We ran LDA on BaCO3 (No. 62) and found that its cell volume per atom is 14 Å³ per atom. When it is measured, the volume is 15.22 Å³/atom (diffraction).
When AlGaO3 (R3c) (+2% biaxial strain in the (11-20) plane, other dimensions held) is calculated with HSE06@PBE, the calculated minimum vertical band gap is 5.285 eV. In experiments on AlGaO3 (alloy, R-3c), the band gap is 6.45 eV (film, XPS energy-loss onset).